Simulation summary

Q: What does r2SCAN meta-GGA give for the (110) surface of Ir2Si in #225 (film 11.9 angstroms in thickness) (remark: doubtful)?
A: The density of states N(E) averaged over approximately EF ± 0.2 eV is 0.752 states/eV per atom.

Q: What does r2SCAN meta-GGA give for a (101) slab of Ta4PtNi (roughly 8 angstroms thick)?
A: The density of states N(E) averaged over approximately EF ± 0.2 eV is 0.863 states/eV per atom.

Q: What does r2SCAN meta-GGA give for the (100) surface of TaNbIn in #107 (film 5.2 angstroms in thickness)?
A: The density of states N(E) averaged over approximately EF ± 0.2 eV is 0.872 states/eV per atom.

Q: What does optB88-vdW give for the (001) surface of LaIr4Ge6 in #121 (film 8.9 angstroms in thickness)?
A: The density of states N(E) averaged over approximately EF ± 0.2 eV is 0.435 states/eV per atom.

Q: What does HSEsol give for the (100) surface of Sc5Sb4S in I4/mmm (8.1 Å film)?
A: The density of states N(E) averaged over approximately EF ± 0.2 eV is 0.308 states/eV per atom.

Task: estimate the HSE06 hybrid DFT result for the (10-10) surface of CoCuSn6 in #148 (film 7.0 angstroms in thickness).
Answer: density of states N(E) averaged over approximately EF ± 0.2 eV 0.342 states/eV per atom

Task: estimate the HISS result for the (001) surface of Ti2CrCN2 in #71 (film 13.3 angstroms in thickness).
Answer: density of states N(E) averaged over approximately EF ± 0.2 eV 0.160 states/eV per atom, near-EF spin polarization -26.37 % and maximum atom-resolved spin moment 2.533 μ_B

Q: What does r2SCAN meta-GGA give for CoPt in #164?
A: The density of states N(E) averaged over approximately EF ± 0.2 eV is 0.666 states/eV per atom, the mean magnitude of the group velocity on the Fermi surface is 5.102 10⁵ m/s, the near-EF spin polarization is -47.47 % and the maximum atom-resolved spin moment is 2.092 μ_B.
When CoPt (P4/mmm) is measured, the ordered moment is 1.7 μB (for Co, on a powder).

Task: estimate the HSE12 result for NiNbP2 in #194.
Answer: density of states N(E) averaged over approximately EF ± 0.2 eV 0.276 states/eV per atom

Q: What does vdW-DF-cx give for the (100) surface of WCo2Ni in I-4m2 (7.1 Å film)?
A: The density of states N(E) averaged over approximately EF ± 0.2 eV is 1.263 states/eV per atom, the near-EF spin polarization is -30.41 % and the maximum atom-resolved spin moment is 1.607 μ_B.

Task: estimate the HSE06 hybrid DFT result for the (10-10) surface of LuCuAl in #189 (film 18.1 angstroms in thickness) (remark: doubtful).
Answer: density of states N(E) averaged over approximately EF ± 0.2 eV 0.423 states/eV per atom

Task: estimate the DFT-LDA result for the (0001) surface of Ir2In3 in P-3m1 (11.0 Å film).
Answer: density of states N(E) averaged over approximately EF ± 0.2 eV 0.553 states/eV per atom

Task: estimate the HSE06 hybrid DFT result for the (001) surface of Pd3Ag2Sn in #10 (film 6.9 angstroms in thickness).
Answer: density of states N(E) averaged over approximately EF ± 0.2 eV 0.242 states/eV per atom

Task: estimate the DFT-LDA result for the (100) surface of YScGa in P4/nmm (6.4 Å film).
Answer: density of states N(E) averaged over approximately EF ± 0.2 eV 1.686 states/eV per atom

Q: What does DFT (PBEsol) give for the (010) surface of anticotunnite Mg2Si (film 8.3 angstroms in thickness)?
A: The density of states N(E) averaged over approximately EF ± 0.2 eV is 0.119 states/eV per atom.

Q: What does r2SCAN meta-GGA give for a (100) slab of Mg4PdAl (thickness ~10 Å, In replacing the outermost Mg atoms)?
A: The density of states N(E) averaged over approximately EF ± 0.2 eV is 0.370 states/eV per atom.